Calculated properties

We ran HSE06 hybrid DFT on MgZnGaAl₂ [I4mm, No. 107] and found that its density of states within about 0.2 eV of the Fermi energy is 0.202 states/eV per atom.
When In₃SnBi [P2₁/m, No. 11] is calculated with MACE-MPA-0 (machine-learned potential) (remark: doubtful: it relaxed to a cell whose proportions differ from the given one's by over 8%; without LO-TO splitting), the highest Γ-point phonon frequency is 105 1/cm.
We ran HSE06 hybrid DFT on MgHgZn₂TeSe₃ [Cm, No. 8] (-3% biaxial strain in the (001) plane) and found that its computed smallest direct gap is 1.702 eV, its mh* (harmonic average over directions) is 0.298 m0, its energy relative to the unstrained structure is 9.670 meV/atom and its mean in-plane stress σ∥ (positive = tensile) is -1.905 GPa.
When Ti₂Fe₂Ir₂SnAl [P4̄m2, No. 115] is calculated with AM05, the computed band-gap energy is 0.00 eV.
When CdB₂O₄ (cadmium metaborate) [I4/m, No. 87] (-2.4% uniaxial strain along [001]) is calculated with evGW@r2SCAN, the computed smallest direct gap is 6.626 eV.
We ran r2SCAN meta-GGA on Zr2HfPdSi4 [Pm] (+2.4% uniaxial strain along [100]) and found that its maximum first-shell Zr–neighbour separation r_max is 3.083 angstrom and its strain averaged over the two transverse directions is -1.057 %.
When SrSiNbVO₈ [P3, No. 143] is calculated with DFT (PBEsol), the crystallographic density Dx is 3.872 g/cc, the mean nearest-neighbor separation is 1.803 angstrom, the a is 5.430 angstrom, the c-axis lattice parameter is 6.510 angstrom and the mean Nb-site bond distance (CN = 4) is 1.823 angstrom.
We ran MS0 on C₄H₆Cl₁₀Ge₄ [P1̄, No. 2] (+1% uniaxial strain along [010]) and found that its computed band-gap energy is 4.62 eV.
When SrMg2As2O8 [R-3] is calculated with r2SCAN meta-GGA, the mean atomic volume is 12.1 Å³ per atom.
We ran RS-DDH+SOC on Li4Ge2S5O [Cm] and found that its computed smallest direct gap is 2.318 eV.
We ran MS1 on TiIr₂Ga [I4/mmm, No. 139] (-2% uniaxial strain along [001]) and found that its density of states within about 0.2 eV of the Fermi energy is 0.237 states/eV per atom and its average vF is 7.277 10⁵ m/s.
We ran DFT (PBEsol) on PbZn₂SSe₂ [P3m1, No. 156] and found that its mean atomic volume is 20.4 Å³ per atom.
When AgCuZnSnSe₄ [C2, No. 5] (C2 order) is calculated with DFT (PBEsol), the E_f is -0.34 eV per atom.
When YPb2TaO6 [I4/m] (at 6 GPa) is calculated with r2SCAN meta-GGA, the mean atomic volume is 13.9 Å³ per atom.
We ran WC on SnSiCo₆Ge₄ [P6/mmm, No. 191] (remark: doubtful) and found that its density of states within about 0.4 eV of the Fermi energy is 0.552 states/eV per atom.
We ran DFT (PBEsol) on MgCd₄SSe₄ [R3m, No. 160] and found that its mh* (harmonic average over directions) is 0.245 m0.
Experiment gives BN (hexagonal layered, P63/mmc) a smallest direct gap of 6.36 eV (film, 300 K, photocurrent excitation spectroscopy). When BN (boron nitride) [R3m, No. 160] is calculated with DFT (PBEsol), the computed smallest direct gap is 7.282 eV.
We ran DFT (PBEsol) on TiCr₂AlC₂ (chromium titanium aluminum carbide) [P6₃/mmc, No. 194] and found that its transverse wave speed cT in a polycrystalline solid is 5.149 km s⁻¹ and its Debye temperature from elastic constants is 770.6 K.
We ran HSE06+D3(BJ) on CH3Cl [P21/c] and found that its average electron effective mass is 2.08 m0.
When MgTi₃Co₄ [R3̄m, No. 166] is calculated with v2-sregTM, the magnetization M is 0.26 Bohr magnetons per atom.
When GaAl₂C [R3̄m, No. 166] is calculated with HSE06 hybrid DFT, the computed band-gap energy is 0.00 eV.
We ran r2SCAN meta-GGA on InGaZnO4 [R3m] and found that its E_f is -1.91 eV per atom.
When KCdBiBr₆ [P312, No. 149] is calculated with r2SCAN meta-GGA, the bulk modulus B is 14 GPa.
When SrAg₂SnS₃Se [P2₁, No. 4] is calculated with MN15, the computed band-gap energy is 2.57 eV.